Calculated properties

| Compound | Space group | System | measured | Functional | Remark | Valence band maximum below the vacuum level [eV] |
|---|---|---|---|---|---|---|
| orthorhombic antiperovskite Ba3GeO | - | (001) facet, thickness t = 11.2 Å | - | PBEsol | - | 1.84 |
| anatase titanium dioxide | I4_1/amd | (101) facet, thickness t = 10.5 Å | ionisation energy 8.07 eV ((101) face, photoelectron spectroscopy) | r2SCAN | - | 7.82 |
| orthorhombic PbSr2 | Pnma | (001) facet, thickness t = 5.0 Å | - | HSE06 | doubtful: the run may have ended in a false, metastable or unconverged electronic or spin state | 2.61 |
| monoclinic AsCdGeP | Cc | (010) facet, thickness t = 16.5 Å | - | HSE06 | - | 5.55 |
| orthorhombic Br3ClGeRb2 | Immm | (100) facet, thickness t = 10.3 Å | - | PBEsol | - | 4.67 |
| rhombohedral AcCuF6 | R-3m | (11-20) facet, thickness t = 3.6 Å | - | PBEsol | - | 8.19 |
| orthorhombic BiHO6Se2 | Cmc2_1 | two-dimensional (2D) nanosheet, 2 layers thick | - | PBEsol+D3(BJ) | doubtful | 5.65 |
| tetragonal magnesium selenate | I-4 | (100) facet, thickness t = 8.1 Å | - | PBEsol | - | 8.72 |
| rhombohedral O6Pb2RuTa | R-3 | (11-20) facet, thickness t = 8.5 Å | - | HSE06 | - | 5.68 |
| rock-salt NaCl | Fm-3m | (001) surface, 8.4 Å film | NaCl (Fm-3m): ionisation energy 8.54 eV (photoelectric threshold) | HSE06@PBE | - | 7.74 |
| monoclinic KNaO2Zn | C2/c | (001) facet, thickness t = 8.9 Å | - | PBEsol | - | 3.69 |
| barium oxide | - | thin (10-10)-oriented layer, with a thickness of about 8 Å | - | HSE06 | - | 3.47 |
| orthorhombic perovskite zinc metagermanate | - | (100) facet, thickness t = 5.1 Å | - | HSE12s | - | 7.58 |
| Cl3FrTl | - | thin (110)-oriented layer, about 8 Å thick, with iodine in place of the outermost chlorine | - | HSE06 | - | 5.94 |
| tetragonal Ge3N4O3Y2 | P-42_1m | (100) facet, thickness t = 7.8 Å | - | PBEsol | - | 4.75 |
| SrTcO3 | C2/m | (100) surface, 12.2 Å film | - | PBEsol | - | 3.50 |
| rhombohedral BiCO3 | R-3m | two-dimensional (2D) nanosheet, 2 layers thick | - | r²SCAN+D3(BJ) | - | 5.53 |
| BiSbSeTe2 | - | P substituting for Sb in a sheet, site fraction 1/7 | - | PBEsol | doubtful | 5.10 |
| rhombohedral CdK2P2Rb2 | R-3m | (11-20) facet, thickness t = 5.8 Å | - | r2SCAN | - | 1.90 |
| Cr2Mg2O7 | - | thin (110)-oriented layer, around 15 Å in thickness, indices relative to the ordered structure's axes, outermost O exchanged for S | - | HISS | doubtful: the cells may be in different spin or electronic states, so their differences needn't come from the stated change | 6.52 |
| orthorhombic Cd2HgO3 | Imm2 | (010) facet, thickness t = 21.7 Å | - | r2SCAN | - | 5.76 |
| trigonal F2O6P2Ti | P-3m1 | two-dimensional (2D) nanosheet, 2 layers thick | - | mTASK | - | 8.10 |
| tetragonal cesium copper tribromide | I4/mmm | (100) facet, thickness t = 7.3 Å | - | HSE06 | - | 6.75 |
| SrRuOsO6 | P312 | (11-20) surface, 7.9 Å film | - | mBEEF | doubtful | 5.29 |
| copper molybdate-III | - | (100) facet, thickness t = 13.9 Å | - | TM | not the ground state | 4.99 |
| tetragonal magnesium indium selenide | I-42m | (101) facet, thickness t = 15.5 Å | - | r²SCAN+SOC | - | 6.16 |
| orthorhombic Ca2GeS4 | Fddd | (001) facet, thickness t = 11.3 Å | - | LDA | - | 6.28 |
| orthorhombic CuS2Y | Pnma | (100) facet, thickness t = 6.6 Å | - | PBEsol | - | 5.45 |
| triclinic CsSe3Sn | P-1 | (100) facet, thickness t = 5.9 Å | - | HSE06 | - | 5.40 |
| tetragonal Cl4Cs2O2Os | I4/mmm | (100) facet, thickness t = 3.6 Å | - | PBEsol | - | 5.62 |
| monoclinic SSeW | Pm | two-dimensional (2D) nanosheet, 2 layers thick | - | r²SCAN+D3(BJ) | doubtful | 5.30 |
| rhombohedral iridium trifluoride | R-3c | (11-20) facet, thickness t = 12.4 Å | - | r2SCAN | - | 7.15 |